Crystal & Symmetry & Case & experimental value & Theory & Remark & Result \\
\hline
Mg₂Ge₂N₃Cl₃ & R3, #146 & +3.6% biaxial strain in the (10-10) plane & - & mBJ & - & theoretical electronic band gap 2.87 eV \\
LaFe₂GeSi & P4/nmm, #129 & - & - & DFT (PBE) & - & net magnetic moment μ 0.52 μB/atom \\
Hf2CN & Pm & - & - & optB88-vdW & - & electronic DOS in a window of about ±0.4 eV centered on the Fermi energy 0.218 states/eV per atom \\
Ni₄HCl & P2/m, #10 & - & - & r2SCAN meta-GGA & - & net magnetic moment μ 0.43 μB/atom \\
GdScFe₄ & F-43m, #216 & at 6 GPa & - & DFT (PBEsol) & not the ground state & volume 13.7 Å3/atom \\
Sc3In2Al3N8 & C2/m & +2.25% shear strain between [100] and [010] & - & DFT (PBEsol) & doubtful: the differences between the cells may be largely numerical noise or rounding & hole effective mass (harmonic mean over directions) 0.503 m_e \\
NaLiTaNbO₆ & R3, #146 & - & - & DFT (PBEsol) & - & volume 12.0 Å3/atom \\
Cu₅AuSn₂ & Amm2, #38 & +1% biaxial strain in the (010) plane & - & PET-OMAD-S (machine-learned potential) & - & volume 14.8 Å3/atom \\
InGaP2 & R3m & - & - & r²SCAN+D4 & - & hole effective mass (harmonic mean over directions) 0.202 m_e \\
Co3NiGe4 & R3 & +0.8% biaxial strain in the (0001) plane & - & DFT (PBEsol) & - & lattice parameter along the a axis 6.530 angstrom; c lattice constant 7.914 angstrom; density ρ 8.966 g/cm3; ⟨dNN⟩ 2.374 angstrom; shortest Co nearest-neighbour distance 2.370 angstrom; longest Co–X distance (X = first-shell neighbor) 2.875 angstrom \\
MoTe2 & - & sheet & - & BLYP & - & electronic DOS in a window of about ±0.2 eV centered on the Fermi energy 0.187 states/eV per atom \\
AgAsO₃ & R3m, #160 & - & - & PBEsol+D3 & - & electron effective mass 0.30 m_e \\
diamond (C) & - & +0.75% biaxial strain in the (111) plane & unstrained C (Fd-3m): volume = 5.67 Å³/atom (293 K, diffraction) & DFT (PBEsol) & - & volume 5.7 Å3/atom \\
Zn₅S₃SeTe & Imm2, #44 & - & - & DFT (PBEsol) & - & theoretical electronic band gap 1.08 eV \\
Ge₅SiN₈ & Pm, #6 & +2.25% uniaxial strain along [010], other dimensions held & - & HSE06@PBE & - & theoretical Eg^dir 3.520 eV \\
LaRu₃Pb₂ & P6/mmm, #191 & at 3 GPa & - & optB88-vdW & - & net magnetic moment μ 0.09 μB/atom \\